First-principles data

compound  symmetry  case  experiment  method  calculated band gap [eV]
CaLa₂Pd  -  (100) thin film, about 11 Å thick (on the ordered crystal's own axes), with Ba for the outermost Ca  -  HSE06  0.0
NiAu₂Sn₄(001) slab  C2/m, #12  5.8 Å film  -  HSE06  0.0
SrPd₂P₄  I4/mmm, #139  -  -  optB88-vdW  0.0
Heusler HfNi₂Al(110) slab  Fm-3m, #225  8.5 Å film  bulk HfNi2Al (Heusler, Fm-3m): band gap 0 eV (a metal, no gap)  r2SCAN  0.0
AgAu₃Hg₄Se₂S₂  P1, #1  -  -  SOGGA  0.4
NaAg₂TlSe₂(11-20) slab  P-3m1, #164  4.5 Å film  -  HSE06  2.0
Lu₂Ni₂In(100) slab  P4/mbm, #127  10.8 Å film  -  HSE06  0.0
TiAuAl(110) slab  I4mm, #107  6.2 Å film  -  rVV10+SOC  0.0
Ta₅Nb₄Ru  P4/mmm, #123  -  -  HSE06  0.0
Zr₂VCo₂Cu  C2/m, #12  -  -  WC  0.0
Ca₂Pd₆Ga(001) slab  C2/m, #12  17.6 Å film  -  LDA  0.0
Pb2Bi2AsPO10  P1  -  -  HSE06  4.5
FeZn₂(001) slab  I4₁/amd, #141  10.9 Å film  -  PBEsol+DMFT  0.0
InNiGe(110) slab  F-43m, #216  8.4 Å film  -  r2SCAN  0.0
CdZn₃Se₂Te₂(11-20) slab  P3m1, #156  8.4 Å film  -  r2SCAN+D3(BJ)-ATM  2.2
RbNaO  P4/nmm  (100) surface, 10.1 Å film  -  HLE17  1.6
BeHgS₂  Pmn2₁, #31  -  -  sX-LDA  1.7
K2NiF4-type Sr₂TiO₄  -  -  band gap 3.46 eV (K2MgF4-type layered perovskite, powder, diffuse reflectance spectroscopy)  CAM-B3LYP  6.7
Nowotny–Juza LiMgAs  -  -  -  HSE06  2.0
CdZnS₂(100) slab  P-4m2, #115  13.8 Å film  -  HSE06  2.7
Li₄OBr₂  I4/mmm, #139  -  -  r2SCAN  5.4
FeIn₂Se₄(101) slab  I-42m, #121  5.1 Å film  -  LDA  0.0
CsNa₅As₂  P3m1, #156  -  -  HSE06  0.4
Zr3S  Cmcm  (010) surface, 10.0 Å film  -  HSE06  0.0
Zr₂Ni₂In(110) slab  Cmmm, #65  15.0 Å film  -  HSE06  0.0
Y5RuCu4  -  (110) film, about 7 Å thick, with Au for the outermost Cu  -  HSEsol  0.0
Ta8Co  I4/mmm  (110) surface, 6.8 Å film  -  HISS  0.0
Ti₆Ta₂Mo  P-3, #147  -  -  r2SCAN  0.0
YCu₂As₂  P-3m1, #164  -  -  r2SCAN  0.0
Hf₆AuAs₂  P-62m, #189  -  -  HSE06  0.0
tetragonal CaTiO₃  I4/mcm, #140  -  CaTiO3 (orthorhombic, Pnma): band gap 3.6 eV  PBEsol  2.4
Sr3Fe2SnO9  P-3m1  -  -  rSCAN  0.0